Crystal, Space group, System, measured, Theory, Remark, Result
SiIn, P6_3mc, -, -, rSCAN, -, volume 27 Å³/atom
Ca2ScNbO6, P4/mmm, cell parameters taken from Sr2ScNbO6, -, GGA-PBEsol, -, theoretical smallest direct gap 1.505 eV
NaRu3Si2, P6/mmm, -, -, GGA-PBE, doubtful: it includes the strain energy of another functional's geometry, formation energy 0.0 eV/atom
WSeTe, P-3m1, -, -, HSE06@PBE, -, theoretical smallest direct gap 1.719 eV
Cu3Ge, P-6m2, -0.75% (0001) biaxial strain, -, GGA-PBEsol, -, strain normal to the (0001) plane 0.581 %
In4Te2SeS, P3m1, -, -, PBE+D3(BJ), -, elastic constant C44 6.94 GPa; Poisson's ratio (Hill average) 0.294
WMoS2Se2, P-3m1, -0.5% uniaxial strain along [1-100], -, GFN1-xTB (tight binding), doubtful: it relaxed to a cell whose proportions differ from the given one's by over 8%, volume 18 Å³/atom
ScGaInAlO6, Cm, +1.6% uniaxial strain along [010], -, GGA-PBE, doubtful, hole mass (harmonic mean over directions) 1.996 m_e
MnP-type PtGe, -, "(001)-plane biaxial strain: +1.6%, cell clamped out of plane", -, MACE-MPA-0 (machine-learned potential), -, "energy relative to the unstrained cell 8.197 meV/atom; mean in-plane stress, positive in tension 4.655 GPa"
FeP2F12, I-42d, -, -, PBE+U, -, volume 14 Å³/atom
Mg2CdZnO4, P4/mmm, -, -, MACE-MPA-0 (machine-learned potential), -, shear modulus (Hill average) 68.67 GPa; Young's modulus (Hill average) 178.0 GPa; elastic constant C11 221.7 GPa; elastic constant C12 110.3 GPa; elastic constant C13 108.0 GPa; elastic constant C33 215.3 GPa
Nb4MnS8, P6_3/mmc, -, "Mn0.25NbS2 (alloy): ordered moment 3.4 μB (for Mn, 4.2 K)", r²SCAN, not the ground state, density of states within about 0.4 eV of the Fermi level 0.322 states/eV per atom; spin polarisation near the Fermi level 45.13 %; largest spin moment on one atom 3.574 μB
MnFePtNi, Cmmm, -, -, LDA, -, formation energy 0.0 eV/atom
cubic perovskite PbZrO3, -, -, -, GGA-PBEsol, doubtful, mean distance to the nearest neighbour 2.238 Å; mean distance from the Zr site to its 6 nearest neighbours 2.067 Å
SrSm, R-3m, cell parameters taken from CaSm, -, GGA-PBE, -, net magnetic moment 3.3 μB/atom
GeSiO4, P-421m, "+2.4% biaxial strain in the (100) plane, other dimensions held", -, PET-OMat-S (machine-learned potential), -, "energy relative to the unstrained cell 18.63 meV/atom; mean in-plane stress, positive in tension 13.31 GPa"
Ta4Ag, I4/mmm, cell parameters taken from W4Ag, -, GGA-PBEsol, -, mean distance to the nearest neighbour 2.749 Å; mean distance from the Ta site to its 14 nearest neighbours 2.932 Å
TiBr4, C2/c, -1.2% (001) biaxial strain, unstrained TiBr4 (Pa-3): volume 35.67 Å³/atom (diffraction), PBE+D3(BJ), -, volume 28 Å³/atom
In2Au3Sn2, C2/m, -, -, GGA-PBE, -, volume 24 Å³/atom
CdIn2, Fm-3m, -, -, GGA-PBE, -, density 6.601 g/cm³; mean distance to the nearest neighbour 3.035 Å; lattice constant a 7.008 Å; mean distance from the Cd site to its 8 nearest neighbours 3.035 Å
CdBr2, -, "2D sheet, +1.5% in-plane biaxial strain", -, r²SCAN, -, "energy relative to the unstrained cell 2.508 meV/atom; mean in-plane stress, positive in tension 0.565 N/m"
SnSSe, P2/m, -, "SnSSe (alloy, P-3m1): band gap 1.59 eV (nanostructure, diffuse reflectance)", PBE0@PBE, -, theoretical band gap 2.0 eV
In, R-3m, -, In (I4/mmm): volume 26.14 Å³/atom (diffraction), SevenNet-0 (machine-learned potential), -, volume 28 Å³/atom
Ge2As2Te5, P-3m1, -, -, rev-vdW-DF2, -, volume 28 Å³/atom